With PBEsol, we obtain for the Co-Zn compound CoZn (space group P-6m2, No. 187) (biaxially strained by +0.75% in the (0001) plane) (remark: without LO-TO splitting) a top optical phonon of 287 cm-1.
Calculations on vanadium molybdenum oxide (V2Mo2O11) (space group R-3m, No. 166) with PBE+D3(BJ) (remark: without LO-TO splitting) yield a top optical phonon of 992 cm-1.
Calculations on C3Si2Sn (space group P3m1, No. 156) (biaxially strained by -3% in the (0001) plane) with PBE (remark: without LO-TO splitting) yield a top optical phonon of 885 cm-1.
With PET-OMat-S (machine-learned potential), we obtain for Ga (space group Cmce, No. 64) (under 4 GPa pressure) (remark: without LO-TO splitting) a top optical phonon of 251 cm-1. When Ga (Cmce) at ambient pressure is measured, the highest zone-centre phonon is 246 cm⁻¹ (Raman scattering).
With r2SCAN, we obtain for cubic KO3Ta (remark: without LO-TO splitting) a top optical phonon of 534 cm-1. When it is measured, the highest zone-centre phonon is 543 cm⁻¹ (powder, 300 K, infrared reflectivity).
With PBEsol, we obtain for the Th-Al compound ThAl (space group Cmcm, No. 63) (+3.6% uniaxial deformation along [100], cell otherwise fixed) (remark: without LO-TO splitting) a top optical phonon of 334 cm-1.
With PET-OMat-S (machine-learned potential), we obtain for zirconium molybdenum nitride (ZrMoN2) (space group R-3m, No. 166) (remark: without LO-TO splitting) a top optical phonon of 551 cm-1.
Calculations on GeSi (space group P6_3mc, No. 186) with PBEsol (remark: without LO-TO splitting) yield a top optical phonon of 482 cm-1. In the lab, Si0.5Ge0.5 (diamond-type random alloy, Fd-3m) shows a highest zone-centre phonon of 490 cm⁻¹ (film, 300 K, Raman scattering).
Calculations on rhenium molybdenum oxide (ReMoO6) (space group P4mm, No. 99) with PBE (remark: without LO-TO splitting) yield a top optical phonon of 914 cm-1.
With LDA, we obtain for Hg2SSe (space group P3m1, No. 156) (remark: without LO-TO splitting) a top optical phonon of 278 cm-1.
With r2SCAN, we obtain for In2S3 (space group Cc) (remark: without LO-TO splitting) a top optical phonon of 343 cm-1. As measured, In2S3 (tetragonal defect spinel, I41/amd) has a highest zone-centre phonon of 367 cm⁻¹ (Raman scattering).
With PET-OMat-S (machine-learned potential), we obtain for potassium magnesium phosphide (KMgP) (space group P4/nmm, No. 129) (remark: without LO-TO splitting) a top optical phonon of 336 cm-1.
With PET-OMAD-S+D3(BJ) (machine-learned potential), we obtain for GeN2Zn (space group R3m, No. 160) (remark: without LO-TO splitting) a top optical phonon of 778 cm-1. When GeN2Zn (Pna21) is measured, the highest zone-centre phonon is 785.9 cm⁻¹ (single crystal, polarized micro-Raman).
Calculations on In2AlN2As (space group Imm2) with PBEsol (remark: without LO-TO splitting) yield a top optical phonon of 662 cm-1.
Calculations on 3C-SiC (space group F-43m) (-1% uniaxial strain along [001]) with MACE-MPA-0 (machine-learned potential) (remark: without LO-TO splitting) yield a top optical phonon of 748 cm-1. In the lab, unstrained SiC (3C (zinc blende), F-43m) shows a highest zone-centre phonon of 797.5 cm⁻¹ (292 K, FTIR reflectance).
With PBE, we obtain for LaGaSc2O6 (space group R3) (remark: without LO-TO splitting) a top optical phonon of 637 cm-1.